Simulation summary

Q: What does MACE-MPA-0 (machine-learned potential) give for AgNaS [#187]?
A: The single-crystal elastic constant C44 is 5.56 GPa, the Hill-averaged Poisson ratio is 0.435, the aggregate compressional wave velocity VP is 3.244 km s⁻¹, the S-wave velocity of the polycrystalline material is 1.100 km s⁻¹ and the Debye temperature derived from elastic moduli is 131.9 K.

Q: What does r2SCAN meta-GGA give for CaCuO2 [P4/mmm]?
A: The length of lattice vector a is 3.833 Å, the c is 3.166 Å, the mass density is 4.842 g cm⁻³ and the mean nearest-neighbour distance is 2.059 Å.
In experiments on it, a = 3.85, c = 3.16 Å (tetragonal).

Q: What does r2SCAN meta-GGA give for ordered Hg0.5Zn0.5SnTe2 [#12]?
A: The mean Hg-site bond distance (CN = 6) is 3.100 Å.

Task: estimate the r2SCAN meta-GGA result for PdSr3As4 [#71] ((001) plane strained biaxially by -1.2%) (remark: without LO-TO splitting).
Answer: highest optical phonon frequency at Γ 241 cm^-1

Q: What does LC-ωPBE give for NaLi2MoF6 [R-3] (-1.5% uniaxial strain along [0001])?
A: The net magnetic moment μ is 0.3 μB/atom.

Q: What does r2SCAN meta-GGA give for germanium(IV) oxide (GeO2) [#72]?
A: The ε(0) is 6.
Experiment gives GeO2 (P42/mnm) a static permittivity of 14.5 (single crystal, in the basal plane, infrared reflectance).

Q: What does HSE06 hybrid DFT give for CoFe2 [#164] ((0001) plane strained biaxially by -3%)?
A: The density of states N(E) averaged over approximately EF ± 0.2 eV is 0.239 states/eV per atom, the electron spin polarization in an energy window around EF is -9.23 %, the largest local magnetic moment (spin contribution) is 3.217 μ_B, the E_strain is 23.93 meV per atom and the ⟨σ∥⟩ (tension positive) is -10.88 GPa.

Task: estimate the AM05 result for Pb4CGe3 [P-4m2].
Answer: volume per atom 29 A^3/atom

Task: estimate the r2SCAN meta-GGA result for Ru2NbHfN4 [#156] (remark: doubtful: two programs disagree under PBEsol).
Answer: formation energy per atom -0.5 eV atom⁻¹

Q: What does GGA-PBEsol give for Ga2ZnS2Te2 [#1]?
A: The incompressibility is 40 GPa.

Q: What does GGA-PBEsol give for Sb6O8S [#148]?
A: The mass density is 5.820 g cm⁻³, the mean nearest-neighbour distance is 2.087 Å, the length of lattice vector a is 6.684 Å, the c is 19.70 Å and the mean Sb–neighbor distance (5 nearest neighbors) is 2.295 Å.

Q: What does rVV10 give for GeSc2Te4 [#160]?
A: The frequency of the lowest Γ-point optical mode (negative values denote imaginary frequencies) is 27.52 cm^-1.

Task: estimate the GGA-PBEsol result for ScSrBa2 [#99] (remark: without LO-TO splitting).
Answer: highest optical phonon frequency at Γ 149 cm^-1

Q: What does HSE06 hybrid DFT give for fcc copper?
A: The density of states N(E) averaged over approximately EF ± 0.2 eV is 0.224 states/eV per atom and the mean carrier speed at the Fermi energy is 14.47 10⁵ m/s.

Task: estimate the r2SCAN meta-GGA result for Pb3CaTe2Br4 [#6].
Answer: electron effective mass m* 0.41 mₑ

Task: estimate the GGA-PBEsol result for NiCu2W [#123] (remark: without LO-TO splitting).
Answer: highest optical phonon frequency at Γ 225 cm^-1

Q: What does PET-MAD-S 1.6 (machine-learned potential) give for SrCsH2F [#123] (under 1.5 GPa)?
A: The frequency of the lowest Γ-point optical mode (negative values denote imaginary frequencies) is 53.35 cm^-1.

Task: estimate the r2SCAN+rVV10 result for ZnRuLaB2 [#119].
Answer: volume per atom 15 A^3/atom

Task: estimate the PET-OMAD-S (machine-learned potential) result for Mg7CaSe8 [#216].
Answer: ΔH_mix relative to MgSe (F-43m) and CaSe (F-43m) 15.99 meV per atom, Hill-averaged Poisson ratio 0.412, aggregate compressional wave velocity VP 4.169 km s⁻¹, S-wave velocity of the polycrystalline material 1.614 km s⁻¹ and Debye temperature derived from elastic moduli 181.3 K

Q: What does r2SCAN meta-GGA give for Lu2BiSbO8 [C2] (remark: without LO-TO splitting)?
A: The highest optical phonon frequency at Γ is 705 cm^-1.

Task: estimate the MACE-MPA-0 (machine-learned potential) result for Hf4SbC2As [#187].
Answer: Hill-averaged shear modulus GH 88.03 GPa, Young's modulus E in the Hill approximation 224.6 GPa, single-crystal elastic constant C11 268.3 GPa, single-crystal elastic constant C12 110.0 GPa, single-crystal elastic constant C13 120.8 GPa and single-crystal elastic constant C33 262.7 GPa

Q: What does GGA-PBEsol give for LuLi2GaS4 [I-4]?
A: The frequency of the lowest Γ-point optical mode (negative values denote imaginary frequencies) is 83.90 cm^-1, the direction-averaged optical dielectric constant is 4.710, the static refractive index n(0) averaged over directions is 2.170 and the signed birefringence (nε − nω) is 0.058.

Q: What does PBEsol+D3 give for CuCNTe [#186]?
A: The frequency of the lowest Γ-point optical mode (negative values denote imaginary frequencies) is 11.89 cm^-1.

Q: What does GGA-PBEsol give for Fr2Na6Te3Se [Fmm2]?
A: The S-wave velocity of the polycrystalline material is 1.245 km s⁻¹ and the Debye temperature derived from elastic moduli is 124.5 K.

Task: estimate the r2SCAN+SOC result for Zn5Au [#189].
Answer: volume per atom 14 A^3/atom

Q: What does HSE06 hybrid DFT give for AlCd2AgS4 [#121]?
A: The volume per atom is 23 A^3/atom.

Task: estimate the GGA-PBEsol result for ordered TaW0.5Mo0.5 [#225].
Answer: volume per atom 16 A^3/atom

Task: estimate the r2SCAN+D3(BJ) result for CsRbK2Se2 [P4mm].
Answer: electron effective mass m* 0.30 mₑ

Q: What does HISS give for KInC2O6 [R-3] (-0.8% biaxial strain in the (0001) plane)?
A: The calculated smallest direct gap is 7.353 eV, the E_strain is 0.660 meV per atom and the ⟨σ∥⟩ (tension positive) is -0.971 GPa.

Task: estimate the GAM result for KBe4As3 [P4/mmm].
Answer: incompressibility 44 GPa

Q: What does vdW-DF3-opt2 give for ScLaNa2SeS3 [#6] ((010) plane strained biaxially by +1%)?
A: The calculated smallest direct gap is 1.839 eV.

Task: estimate the GGA-PBEsol result for K2HfI6 [R-3].
Answer: hole effective mass (harmonic mean over directions) 0.556 mₑ